{"compound": "cubic perovskite BaTiO3", "method": "GW (G0W0@PBE)", "theoretical band gap Eg [eV]": 3.1, "measured": "band gap = 3.41 eV (thermal gap from high-temperature equilibrium conductivity (above 600 C), conductivity minimum vs PO2)"}
{"compound": "tetragonal Na4LiF5", "space_group": "I4/mmm, tetragonal", "method": "HSE06+D3(BJ)", "theoretical band gap Eg [eV]": 8.2}
{"compound": "tetragonal SrTiO3", "space_group": "I4/mcm, tetragonal", "method": "HSE06", "theoretical band gap Eg [eV]": 3.4, "measured": "band gap = 3.22 eV (perovskite, single crystal, 8 K, photoluminescence)"}
{"compound": "triclinic CrSb2F12", "space_group": "P-1, triclinic", "method": "rev-vdW-DF2", "theoretical band gap Eg [eV]": 0.0}
{"compound": "rhombohedral WS2", "system": "under biaxial strain of +1% in the (10-10) plane", "method": "rev-vdW-DF2", "theoretical band gap Eg [eV]": 1.0, "measured": "unstrained WS2 (3R, R3m): optical gap = 2.07 eV"}
{"compound": "rocksalt ZnO", "system": "under biaxial strain of -1.6% in the (001) plane", "method": "WC", "theoretical band gap Eg [eV]": 0.8, "measured": "unstrained ZnO (wurtzite, P63mc): band gap = 3.37 eV"}
{"compound": "CdSnO2", "space_group": "P21/m", "system": "on the lattice of MgSnO2", "method": "r²SCAN+rVV10", "theoretical band gap Eg [eV]": 0.5}
{"compound": "MgZnO2", "space_group": "P3m1", "system": "at 2.5 GPa", "method": "HSE06@PBE", "theoretical band gap Eg [eV]": 3.7, "measured": "Mg0.5Zn0.5O (alloy): band gap = 4.5 eV (film, metastable solid solution)"}
{"compound": "tetragonal Ni2AlFe", "space_group": "P4/mmm, tetragonal", "system": "ε_[001] = +3%, uniaxial", "method": "PBEsol", "theoretical band gap Eg [eV]": 0.0}
{"compound": "hexagonal perovskite RbNiCl3", "system": "ε_[0001] = +1%, uniaxial", "method": "r2SCAN", "theoretical band gap Eg [eV]": 2.2}
{"compound": "GaInBN3", "space_group": "P3m1", "method": "optB88-vdW", "theoretical band gap Eg [eV]": 0.9}
{"compound": "hexagonal Ca3Sr", "space_group": "P63/mmc, hexagonal", "system": "constrained to the Ba3Sr lattice", "method": "PBEsol", "theoretical band gap Eg [eV]": 0.0}
{"compound": "monoclinic SnWO5", "space_group": "Pm, monoclinic", "system": "under biaxial strain of -1.5% in the (001) plane", "method": "HSE06@PBE", "theoretical band gap Eg [eV]": 2.3}
{"compound": "tetragonal HgBa2Ca2Cu3O8", "space_group": "P4/mmm, tetragonal", "system": "under biaxial strain of -0.75% in the (100) plane", "method": "PBE", "theoretical band gap Eg [eV]": 0.0}
{"compound": "wurtzite MgTe", "system": "ε_[0001] = +0.8%, uniaxial", "method": "HSE06@PBE", "theoretical band gap Eg [eV]": 3.1, "measured": "unstrained MgTe (β, wurtzite, P63mc): band gap = 3.49 eV (direct)"}
{"compound": "AgScSe2", "space_group": "I41/amd", "method": "WC", "theoretical band gap Eg [eV]": 0.2}